Calculated properties

| Formula | Space group | System | Method | Remark | Result | experimental value |
|---|---|---|---|---|---|---|
| VMoSi4 | Cmmm | - | PBE | - | volume 13.3 Å³ per atom | - |
| WNbCo6 | P-6m2 | - | PBEsol | doubtful | formation energy -0.19 eV per atom | - |
| ordered CdSe0.25Te0.75 | P3m1 | biaxial ε_∥ = +1%, (0001) plane | bond-order (force field) | without LO-TO splitting | highest zone-center phonon frequency 206 cm⁻¹ | - |
| Hf2N2S | P6_3/mmc | - | PET-OMAD-S (machine-learned potential) | - | bulk modulus 175 GPa | - |
| Mg6SeTe5 | Cmmm | - | r2SCAN | - | lowest optical phonon at the zone centre (negative if imaginary) -60.57 cm⁻¹ | - |
| YCd3 | Fm-3m | at 2 GPa | optB88-vdW | - | density of states within about 0.2 eV of the Fermi level 0.339 states/eV per atom; mean Fermi velocity 8.130 10⁵ m/s | - |
| Heusler Co2MnGa | Fm-3m | +0.75% uniaxial deformation along [110] | MACE-MPA-0 (machine-learned potential) | - | energy relative to the unstrained cell 0.507 meV/atom; uniaxial stress, positive in tension 1.835 GPa | - |
| VCr | Pm-3m | - | LDA | - | density of states within about 0.2 eV of the Fermi level 0.813 states/eV per atom; mean Fermi velocity 5.158 10⁵ m/s | - |
| Mn3Sn | P6_3/mmc | biaxial ε_∥ = -0.8%, (0001) plane | PET-OMat-S (machine-learned potential) | - | energy relative to the unstrained cell 1.129 meV/atom; mean in-plane stress, positive in tension -1.430 GPa | - |
| wurtzite ZnO | - | biaxial ε_∥ = -1.6%, (0001) plane | Tersoff (force field) | without LO-TO splitting | highest zone-center phonon frequency 677 cm⁻¹ | ZnO (P63mc): highest zone-centre phonon = 552 cm⁻¹ (the silent B1 mode, at 10 K, by inelastic neutron scattering, on a single crystal) |
| SnMgO2 | P4mm | - | PET-OMAD-S+D3(BJ) (machine-learned potential) | - | volume 15.7 Å³ per atom | - |
| Hf2TiS3Se3 | - | 2D slab, in-plane ε_xx = ε_yy = +3% | PBE | without LO-TO splitting | highest zone-center phonon frequency 295 cm⁻¹ | - |
| Ba3SnTi2O9 | P4/mmm | - | PBE | - | volume 13.5 Å³ per atom | - |
| ScAuF4 | R-3m | - | PW91 | - | mean electron effective mass 0.70 electron masses | - |
| ordered W0.5Mo0.5O3 | P2_1/m | biaxial ε_∥ = +2.25%, (001) plane | rev-vdW-DF2 | - | longest distance from W to its first shell of neighbours 2.132 Å; strain normal to the (001) plane -3.194 % | - |
| Cs2ZrCl3I3 | R3m | - | PBE | - | volume 43.0 Å³ per atom | - |
| LiNbS3 | R-3c | - | MACE-MPA-0 (machine-learned potential) | - | formation energy -0.83 eV per atom | - |
| In2GaPAs2 | Cm | biaxial ε_∥ = -1%, (001) plane | PBE | - | calculated smallest direct gap 0.247 eV | - |
| ThPt2 | Fd-3m | fixed ThIr2 cell | PBEsol | - | Poisson's ratio (Hill average) 0.328; longitudinal speed of sound in a polycrystal 4.406 km/s; transverse speed of sound in a polycrystal 2.227 km/s; elastic Debye temperature 281.5 K | - |
| ScTaMnCo | P4mm | - | PBE | - | lattice constant a 3.092 Å; lattice constant c 6.215 Å; density 9.495 g/cm³; mean distance to the nearest neighbour 2.639 Å | - |
| CoPdSi2 | P21 | - | r2SCAN | - | density of states within about 0.2 eV of the Fermi level 0.409 states/eV per atom | - |
| Si2GeO6 | C222 | biaxial ε_∥ = -1.2%, (100) plane | PBEsol | - | longest distance from O to its first shell of neighbours 1.745 Å; strain normal to the (100) plane 1.201 % | - |
| B2NP | P-6m2 | external pressure of 2 GPa | PBE+D3 | - | mean electron effective mass 0.09 electron masses | - |
| Li2MnCoAs2 | P-4m2 | -2.4% biaxial strain in the (001) plane | PBE | - | volume 14.7 Å³ per atom | - |